First-principles data

CaC2N2Se2 [#15] by PET-OMat-S (machine-learned potential) -> cell volume per atom 19.6 A^3/atom
AlBN2 [#160], at 3 GPa by DFT (LDA) -> cell volume per atom 7.9 A^3/atom
CsCd4Bi3 [P4/mmm] by r2SCAN+SOC -> cell volume per atom 34.6 A^3/atom
PtGaAgZn [P4mm] by HSE03+SOC -> cell volume per atom 16.3 A^3/atom
CaIn2O4 [#227] by MS0 -> cell volume per atom 14.5 A^3/atom
PdFeOTe [#129], at 1.5 GPa by MACE-MPA-0 (machine-learned potential) (remark: doubtful: this method may have relaxed the cell to another structure than the given one) -> cell volume per atom 17.2 A^3/atom
In3Te4 [#166], uniaxial strain ε = -0.75% along [1-100] by rVV10 -> cell volume per atom 32.3 A^3/atom
Pd3PtSn4 [Pm] by DFT-HSE06 -> cell volume per atom 19.3 A^3/atom
Ta2Pb [#139] by DFT-r2SCAN -> cell volume per atom 19.8 A^3/atom
Ag5F4Br [I4/m] by PET-MAD-S 1.6 (machine-learned potential) -> cell volume per atom 16.4 A^3/atom
Sn2SiC [#156], uniaxial strain ε = +1% along [0001] by mBEEF -> cell volume per atom 21.6 A^3/atom
InGa5P6 [#156] by DFT-PBEsol -> cell volume per atom 20.9 A^3/atom
In4AlSb3P2 [Cm] by r2SCAN+D3(BJ) -> cell volume per atom 29.5 A^3/atom
Heusler TiNi2In by DFT (LDA) -> cell volume per atom 13.4 A^3/atom
Ga2PBi [#156] by DFT-PBEsol -> cell volume per atom 25.5 A^3/atom
Cd5ZnSSe5 [#146] by DFT-HSE06 -> cell volume per atom 27.4 A^3/atom
HfZrTiSSe5 [#1] by HSE06+D3(BJ) -> cell volume per atom 22.3 A^3/atom
Sc3As2 [R-3m] by PET-OMat-S (machine-learned potential) -> cell volume per atom 22.9 A^3/atom [measured: Sc3As2 (Pnma): volume 20.49 Å³/atom (diffraction)]
CaO3 [#41] by BEEF-vdW -> cell volume per atom 12.9 A^3/atom
Ba2CN2F2 [#164] by DFT-r2SCAN -> cell volume per atom 20.1 A^3/atom
Sc2AlGa [P4/mmm] by DFT-PBEsol -> cell volume per atom 18.4 A^3/atom
LaHfCu2 [#123] by HISS -> cell volume per atom 20.5 A^3/atom
h-GaTe by HSE06+D3(BJ) -> cell volume per atom 28.6 A^3/atom [measured: GaTe (C2/m): volume 29.94 Å³/atom (diffraction)]
Pt8NiAu [#83] by EAM (force field) -> cell volume per atom 14.8 A^3/atom